Simulation summary

[r2SCAN] Y2MgAl in #225: mean atomic volume = 25.0 Å3/atom
[r2SCAN] Rb3Sr2PtO6 in C2/m: mean atomic volume = 17.2 Å3/atom
[r2SCAN] Y2Au2GeSi in #187: mean atomic volume = 21.0 Å3/atom
[r²SCAN+U] RbMnGaF6 in #149: mean atomic volume = 16.9 Å3/atom
[r2SCAN] YCu11Si in #12: mean atomic volume = 12.9 Å3/atom
[r2SCAN] LiHg3 in #194: mean atomic volume = 21.5 Å3/atom
[r2SCAN] V2MoNi in #123: mean atomic volume = 13.2 Å3/atom
[r2SCAN] Ti2Rh3Ir3 in #6: mean atomic volume = 14.2 Å3/atom
[r2SCAN] Ba3LaNp2O9 in Cm: mean atomic volume = 17.6 Å3/atom
[r2SCAN] Cu2O in Cmcm: mean atomic volume = 13.1 Å3/atom; vs experiment: Cu2O (Pn-3m): volume = 12.96 Å³/atom (diffraction)
[r²SCAN+rVV10] C4H2ClF6N3O in #2: mean atomic volume = 11.8 Å3/atom; vs experiment: volume = 13.20 Å³/atom (296 K, diffraction)
[r2SCAN] Ca2AuP in #225: mean atomic volume = 22.6 Å3/atom